Calculated properties

[WC] (001) ZrNiSi surface in P4/nmm, 19.0 Å thick (remark: doubtful: it includes the strain energy of another functional's geometry): γ_surf = 1.86 J/m²
[DFT (PBEsol)] Hf₂Pt₃S₇Se₃, neutral V_Se (site 1 of 3) in a sheet, supercell size: 30 atoms: thickness between the outermost atoms = 3.970 Å, average outward displacement of the defect's nearest neighbors = 0.513 Å, maximum host-atom displacement = 0.755 Å
[DD-r²SCANH] WMo3Se8 in P-6m2, P substituting for Se (site 3 of 4), 12.5% P (remark: doubtful): net magnetic moment of the simulation cell (spin only) = 0.439 μB, highest spin magnetic moment among all atomic sites = 0.226 μB
[HSE06 hybrid DFT] ScLiHfSe₄ in Imma: lattice parameter a = 7.766 Å, length of lattice vector b = 7.861 Å, c = 11.07 Å, density = 5.368 g cm⁻³, mean distance to the closest neighbouring atom = 2.564 Å, average distance d_avg from Li to the 4 nearest atoms = 2.525 Å
[HSE06 hybrid DFT] Co2PtTe6 in P-31m, (10-10) surface, 11.6 Å film: WF = 5.03 eV
[DFT-LDA] VO2 in I4/m, (100) surface, 15.0 Å film: magnetic moment = 0.33 μ_B/atom
[HSE06 hybrid DFT] (010) BiNbO₄ surface in C2/c, 11.2 Å thick: calculated lowest direct bandgap = 4.024 eV [observed: BiNbO4 (P-1): optical gap = 3.36 eV (at an unstated temperature, by diffuse reflectance, on a polycrystal)]
[PET-OMat-S (machine-learned potential)] YSc₈ in I4/mmm: bulk modulus K = 47 GPa
[DFT (PBEsol)] Mn₂Pd₄SnSb in R3̄m, Pb_Sb, site fraction 1/4: N(E) within ~0.4 eV of E_F = 0.485 states/eV per atom, spin polarisation near the Fermi level = -15.05 %, net magnetic moment of the simulation cell (spin only) = 33.29 μB, highest spin magnetic moment among all atomic sites = 3.982 μB
[HSE06 hybrid DFT] (001) PbTe₂ surface in Pnnm, 4.7 Å thick: EA = 3.43 eV
[HSE06 hybrid DFT] (112̄0) RuNi₂Cu surface in P6̄m2, 7.7 Å thick (remark: doubtful: it includes the strain energy of another functional's geometry): γ_surf = 2.36 J/m²
[HSE06 hybrid DFT] Ba₃ZrRu₂O₉ in P6₃/mmc, Pb_Ru, site fraction 1/4 (remark: doubtful: the cells may be in different spin or electronic states, so their differences needn't come from the stated change): substitutional energy = 1.07 eV
[HSEsol] Cu3AsS4 in P-43m: N(E) within ~0.4 eV of E_F = 0.126 states/eV per atom
[r²SCAN+SOC] PtCu₃Al in R3m, neutral Pt_Cu (next to 3 Al, 6 Cu and 3 Pt), supercell size: 35 atoms: N(E) within ~0.4 eV of E_F = 0.381 states/eV per atom
[rMS-RPBEl] Ba₂CuBiO₆ in I4/mmm, neutral V_Bi, supercell size: 40 atoms (remark: doubtful: the moment doesn't fit the electron count, so bands are partly filled on this k-mesh): net magnetic moment of the simulation cell (spin only) = 2.669 μB, highest spin magnetic moment among all atomic sites = 0.347 μB
[r²SCAN+rVV10] PdNiGe in P4/nmm, Bi_Ni, site fraction 1/8: N(E) within ~0.4 eV of E_F = 0.448 states/eV per atom